{"formula": "rutile SnO2", "sg": "P42/mnm", "case": "-3% biaxial strain in the (001) plane", "lab value": "unstrained SnO2 (P42/mnm): volume = 11.92 Å³/atom (diffraction)", "xc": "DFT (r2SCAN)", "volume [Å³/atom]": 11.6}
{"formula": "cubic BN", "lab value": "volume = 5.91 Å³/atom (diffraction)", "xc": "DFT (r2SCAN)", "volume [Å³/atom]": 5.9}
{"formula": "HfSiC2", "sg": "#115", "case": "+1.5% equibiaxial strain in (001)", "xc": "PW91", "volume [Å³/atom]": 13.5}
{"formula": "NaHF2", "sg": "#166", "case": "at 6 GPa", "lab value": "NaHF2 (R-3m) at ambient pressure: volume = 11.98 Å³/atom (diffraction)", "xc": "DFT (LDA)", "volume [Å³/atom]": 9.8}
{"formula": "Li3As", "sg": "#194", "lab value": "volume = 16.27 Å³/atom (diffraction)", "xc": "DFT-PBEsol", "volume [Å³/atom]": 16.0}
{"formula": "antiperovskite Ca3NSb", "case": "+2.4% axial strain in the [001] direction", "lab value": "unstrained Ca3NSb (Pm-3m): volume = 22.87 Å³/atom (diffraction)", "xc": "PBE+D3", "volume [Å³/atom]": 22.8}
{"formula": "SbI", "sg": "#194", "xc": "DFT (LDA)", "volume [Å³/atom]": 29.0}
{"formula": "LiRhO2", "sg": "R-3m", "xc": "DFT-PBEsol", "volume [Å³/atom]": 11.6}
{"formula": "W2NbC3", "sg": "#187", "xc": "DFT-PBE", "volume [Å³/atom]": 10.9}
{"formula": "Sc2AlN3", "sg": "#164", "xc": "DFT-PBEsol", "volume [Å³/atom]": 10.2}
{"formula": "zinc-blende BeTe", "case": "+0.8% equibiaxial strain in (001)", "xc": "DFT-PBEsol", "volume [Å³/atom]": 22.2}
{"formula": "B20 CoSi", "sg": "#198", "case": "at 1.5 GPa", "xc": "PET-OMAD-S (machine-learned potential)", "volume [Å³/atom]": 10.5}
{"formula": "rock-salt PbTe", "sg": "Fm-3m", "case": "+1% biaxial strain in the (001) plane", "lab value": "unstrained PbTe (Fm-3m): volume = 33.61 Å³/atom (298 K, diffraction)", "xc": "DFT-PBEsol", "volume [Å³/atom]": 34.1}
{"formula": "NaSbF6", "sg": "Fm-3m", "case": "at 5 GPa", "lab value": "NaSbF6 (Fm-3m) at ambient pressure: volume = 17.13 Å³/atom (diffraction)", "xc": "DFT-PBE", "volume [Å³/atom]": 17.0}
{"formula": "sphalerite-type CdSe", "case": "at 1.5 GPa", "lab value": "CdSe (P63mc) at ambient pressure: volume = 28.05 Å³/atom (diffraction)", "xc": "DFT-PBEsol", "volume [Å³/atom]": 27.5}
{"formula": "NbAs", "sg": "P63/mmc", "lab value": "NbAs (I41md): volume = 17.39 Å³/atom (diffraction)", "xc": "DFT-PBE", "volume [Å³/atom]": 17.9}